Simulation summary

Compound  Symmetry  Case  Method  Remark  Result  observed
triclinic Sb2SeTe2  P1, triclinic  As-on-Te substitution (site 2 of 4), 1 in 12  PBE+D3(BJ)  -  substitution energy 0.57 eV  -
ordered BiBr0.5ClI1.5  -  two-dimensional crystal  HSE06@PBE  doubtful  electron affinity 3.81 eV  -
tetragonal TiVZn6  P4/mmm, tetragonal  neutral vanadium antisite on the Zn site (next to 4 Ti and 8 Zn), 32-atom cell  PBE  -  density of states within about 0.4 eV of the Fermi level 0.623 states/eV per atom; spin polarisation near the Fermi level -12.96 %; net spin moment of the cell 3.132 μB; largest spin moment on one atom 1.023 μB  -
trigonal CaZn2Sb2  P-3m1, trigonal  -  PBE  -  formation energy -0.45 eV per atom  -
trigonal In3PSb2  P3m1, trigonal  Hg-on-In substitution (next to 4 Sb), 1 in 12  PET-OMAD-S (machine-learned potential)  -  substitution energy 0.65 eV  -
W2TeSSe2  Pm  -  r2SCAN  doubtful  electron effective mass 0.57 electron masses  -
CaLi2  I4/mmm  (100) surface, 13.3 Å film  PBEsol  -  surface energy 0.54 J/m²  -
matlockite-type BaHCl  -  (100) surface, 6.6 Å film  PET-OMAD-S (machine-learned potential)  -  surface energy 0.49 J/m²  -
α-cristobalite SiO2  P41212  (001) surface, 6.9 Å film  HSE06  -  calculated smallest direct gap 5.402 eV  bulk SiO2 (P42/mnm): optical gap 8.75 eV (single crystal, 290 K, optical absorption threshold)
rhombohedral LiAgCl2  R-3m, rhombohedral  (11-20) surface, 3.7 Å film  PBE  -  calculated band gap 3.97 eV  -
hexagonal GeC  P63/mmc, hexagonal  two-dimensional crystal, 5 layers  rev-vdW-DF2  -  electron affinity 4.56 eV  -
hexagonal GeSb2Te4  R-3m  neutral Sb-on-Te antisite (next to 3 Ge and 3 Te), 28-atom cell, from the pure elements  r2SCAN  doubtful: it includes the strain energy of another functional's geometry  formation energy 0.29 eV  -